Simulation summary

With MACE-MPA-0 (machine-learned potential), we obtain for Ti2WRu (P4/mmm) an energy of formation of -0.37 eV/atom. With HSE06, we obtain for alpha-Y2NCl3 an energy of formation of -2.32 eV/atom. Calculations on La6Ni4N6SbP3 (Amm2) with HSE06 yield an energy of formation of -1.16 eV/atom. With HSE06, we obtain for Ga2Al5N7 (C2/m) an energy of formation of -0.98 eV/atom. Calculations on WMo2Si6 (Fmmm) with HSE06 (remark: doubtful: it includes the strain energy of another functional's geometry) yield an energy of formation of -0.49 eV/atom. With r²SCAN, we obtain for Hf2IrPd (Cmcm) an energy of formation of -0.88 eV/atom. Calculations on CsKSiF2Br2Cl2 (F222) with PBEsol yield an energy of formation of -2.03 eV/atom. With r2SCAN+SOC, we obtain for Mg3Y3Pt2Al (P-62m) an energy of formation of -0.74 eV/atom. Calculations on Y4SnSiS2 (I-4m2) with LDA (remark: doubtful: it includes the strain energy of another functional's geometry) yield an energy of formation of -1.48 eV/atom. Calculations on Mg2Zn2Sn3HgTe8 (C2) with HSE06 (remark: doubtful: it includes the strain energy of another functional's geometry) yield an energy of formation of -0.38 eV/atom. With HSE06, we obtain for BaMnP2S8 (P-3) (remark: doubtful: it includes the strain energy of another functional's geometry) an energy of formation of -0.65 eV/atom. As measured, MgGa2 (phase not stated) has a formation enthalpy of -34.2 kJ/mol (referred to solid Mg and solid Ga). Calculations on MgGa2 (P63/mmc) with HSE06 (remark: doubtful: it includes the strain energy of another functional's geometry) yield an energy of formation of -0.14 eV/atom. Calculations on ordered Sn0.25Ge0.5Si0.25Se2 (P2) with r²SCAN yield an energy of formation of -0.38 eV/atom. With PET-OMat-S (machine-learned potential), we obtain for Sn5BiSe6 (C2/m) an energy of formation of -0.39 eV/atom. In the lab, NiHf (Cmcm) shows a formation enthalpy of -96.6 kJ/mol, or -0.5006 eV/atom (298 K, direct synthesis calorimetry). With r²SCAN, we obtain for NiHf (P31m) an energy of formation of -0.42 eV/atom. With TM, we obtain for KTiS2 (R3m) (remark: doubtful: it includes the strain energy of another functional's geometry) an energy of formation of -1.45 eV/atom. With r2SCAN+D3(BJ)-ATM, we obtain for Ag2SiTe3 (Cc) an energy of formation of -0.08 eV/atom. With r²SCAN, we obtain for Y3LaO6 (R-3) an energy of formation of -3.80 eV/atom. Calculations on MnPd4Al5 (P4/mmm) with HSE06 (remark: doubtful: it includes the strain energy of another functional's geometry) yield an energy of formation of -0.81 eV/atom. Calculations on CaHfS3 (Pnma) with PET-MAD-S 1.6+D3(BJ) (machine-learned potential) yield an energy of formation of -2.15 eV/atom. Calculations on ordered Ga0.25Al0.75P0.5As0.5 (P3m1) with PBEsol+D3 (remark: doubtful: it includes the strain energy of another functional's geometry) yield an energy of formation of -0.45 eV/atom. Calculations on HfNiGe2 (Pmn21) with MACE-MPA-0 (machine-learned potential) yield an energy of formation of -0.37 eV/atom. Calculations on CsI2Br (Pnma) with PET-MAD-S 1.6 (machine-learned potential) yield an energy of formation of -1.23 eV/atom. With LDA, we obtain for Cs2MoOF5 (I4mm) (remark: doubtful: it includes the strain energy of another functional's geometry) an energy of formation of -2.97 eV/atom. With rMS-RPBEl, we obtain for SrCaRhGa (R3m) (remark: doubtful: it includes the strain energy of another functional's geometry) an energy of formation of -0.45 eV/atom. Calculations on Ti6Rh7Al16 (Fm-3m) with HSE06 yield an energy of formation of -0.90 eV/atom. Calculations on Pd3Ag (Pm-3m) with SevenNet-0 (machine-learned potential) yield an energy of formation of -0.01 eV/atom. With PBEsol, we obtain for CaCu3PdZn2 (Fmm2) an energy of formation of -0.25 eV/atom. With r²SCAN, we obtain for La3Cu2Zn (P4/mmm) an energy of formation of -0.18 eV/atom. Calculations on TaIr (Pmma) with vdW-DF-cx (remark: doubtful: it includes the strain energy of another functional's geometry) yield an energy of formation of -0.60 eV/atom. With PBEsol, we obtain for Pd4InGa5 (Cm) an energy of formation of -0.54 eV/atom. Calculations on Rb2AsSnH (P21/m) with HSE06 yield an energy of formation of -0.35 eV/atom.